Computed values

- tetragonal V3Ta2Al (space group P4/mmm, No. 123): r²SCAN+rVV10 volume per atom 15.1 A^3/atom
- LTO lanthanum cuprate, +2% (001) biaxial strain: DFT (PBEsol) volume per atom 13.5 A^3/atom [observed: unstrained La2CuO4 (Cmce): volume 13.63 Å³/atom (diffraction)]
- orthorhombic Sc2Se2Te (space group Immm, No. 71), +0.5% (001) biaxial strain: SCAN+rVV10 volume per atom 26.9 A^3/atom
- 1T'-molybdenum ditelluride: r²SCAN+D3(BJ) volume per atom 25.7 A^3/atom [observed: MoTe2 (P63/mmc): volume 24.96 Å³/atom (diffraction)]
- monoclinic Mo4N3 (space group C2/m, No. 12): BEEF-vdW volume per atom 11.0 A^3/atom
- monoclinic Mg2ScMoO6 (space group C2/m, No. 12): MACE-MPA-0 (machine-learned potential) volume per atom 11.5 A^3/atom
- orthorhombic Rb2K2Mg2SnSi (space group Amm2, No. 38): MACE-MPA-0 (machine-learned potential) volume per atom 39.1 A^3/atom
- NiCl2 (space group P21/c): optPBE-vdW volume per atom 21.3 A^3/atom [observed: NiCl2 (R-3m): volume 20.31 Å³/atom (diffraction)]
- triclinic MgHgZn2TeSe3 (space group P1, No. 1): DFT (PBEsol) volume per atom 26.2 A^3/atom
- tetragonal Pd4CuNiIn6 (space group I4/mmm, No. 139): HSE06 hybrid DFT volume per atom 17.0 A^3/atom
- tetragonal Cu2CrS4 (space group I-42m, No. 121): rev-vdW-DF2 volume per atom 19.3 A^3/atom
- Cr6CSe2 (space group C2/m): r2SCAN meta-GGA volume per atom 12.4 A^3/atom
- monoclinic MgZnO2 (space group C2/m, No. 12), +3% (001) biaxial strain: rigid-ion Morse (force field) volume per atom 9.7 A^3/atom
- tetragonal Co3AlS4 (space group I-42m, No. 121): MACE-MPA-0 (machine-learned potential) volume per atom 16.6 A^3/atom
- tetragonal Ca2FePbO6 (space group I4/m, No. 87): r2SCAN meta-GGA (remark: not the ground state; doubtful) volume per atom 12.3 A^3/atom
- triclinic Y2SnTe4 (space group P1, No. 1), P1 site ordering: PET-OMAD-S (machine-learned potential) volume per atom 33.7 A^3/atom
- hexagonal Hf2ZrCr3N6 (space group P-62m, No. 189): DFT (PBEsol) volume per atom 9.8 A^3/atom
- tetragonal CsTl2NbTe4 (space group I-42m, No. 121): DFT (PBEsol) volume per atom 37.6 A^3/atom
- Zr3Pt2Si4 (space group C2/m): r2SCAN meta-GGA volume per atom 16.7 A^3/atom
- rhombohedral TiRuNiSi3 (space group R3m, No. 160): PET-OMat-S (machine-learned potential) volume per atom 14.9 A^3/atom
- NaLiZnS2 (space group P3m1), -0.75% biaxial strain in the (0001) plane: DFT (PBEsol) volume per atom 17.7 A^3/atom
- tetragonal Ta2Ni2AlIn (space group P-4m2, No. 115): SevenNet-l3i5 (machine-learned potential) volume per atom 16.8 A^3/atom
- trigonal Ga3B5N7P (space group P3m1, No. 156): SevenNet-0 (machine-learned potential) volume per atom 8.7 A^3/atom
- Sc4AuAg2Cd (space group R-3m): HSE06 hybrid DFT volume per atom 20.4 A^3/atom